Simulation summary

At the r2SCAN, at 300 K with vibrations level, Ca4Al6O13 [I-43m] shows a phonon-corrected volume V at 300 K from the r2SCAN meta-GGA of 14.88 Å³/atom. Experiment gives it a volume of 15.12 Å³/atom (diffraction). At the r²SCAN level, Pd₈Te [I4/mmm] shows a min. plasma freq. over all directions of 4.15 eV, a largest plasma energy ħω_p along any direction of 4.60 eV, an ωp,a of 4.15 eV, an intraband plasma frequency for b-axis polarisation of 4.15 eV, a c-axis plasma frequency of 4.60 eV and a vF (rms) of 3.30 10⁵ m/s. At the r2SCAN+rVV10 level, As2OS2 [P-1] shows a bulk modulus of 21 GPa. According to r²SCAN, SrHf(BO₃)₂ [R3̄] has a volumetric mass density of 5.25 g/cm^3, a ΔE vs. competing phases of -14 meV/atom and an atomization energy per atom of 6.96 eV per atom. According to r2SCAN+rVV10, RbAsF6 [R-3] has a modulus of rigidity (G) of 11.9 GPa and a modulus of elasticity of 30.6 GPa. At the G0W0@r2SCAN level, Cs₃Hg₆Tl [R3̄m] shows a hot-electron lifetime at 2 eV (G0W0) of 2.65 fs, a G0W0 electron inelastic scattering length at 2 eV of 1.2 nm, a G0W0 electron inelastic scattering length at 5 eV of 0.5 nm, a G0W0 quasiparticle lifetime of holes 2 eV below the Fermi level of 4.7 fs and an inelastic scattering length of holes at 2 eV in the G0W0 approximation of 2.5 nm. According to r²SCAN, LaSbS₃ [P2₁/c] has an optical permittivity ε_opt of 7.05. At the HSE06 level, Li₂Zn₂W₂O₉ [P3̄c1] shows a theoretical band gap Eg of 4.30 eV. At the r²SCAN level, NaBeSb [P6₃/mmc] shows a ΔHf of -0.30 eV per atom. According to r2SCAN+rVV10, the (120) surface plane of Ag₂Te₃ [Fdd2] (remark: perhaps lowered by a distortion) has a surface energy σ of 0.34 J/m2. At the r2SCAN+U level, the (100) surface plane of magnesium cobaltite [Fd3̄m] (spin polarization neglected) (remark: may be polar) shows a surface energy σ of 2.35 J/m2. According to r²SCAN, the (40-1) surface of Sc2SnTe4 [C2/m] has a surface energy σ of 0.22 J/m2.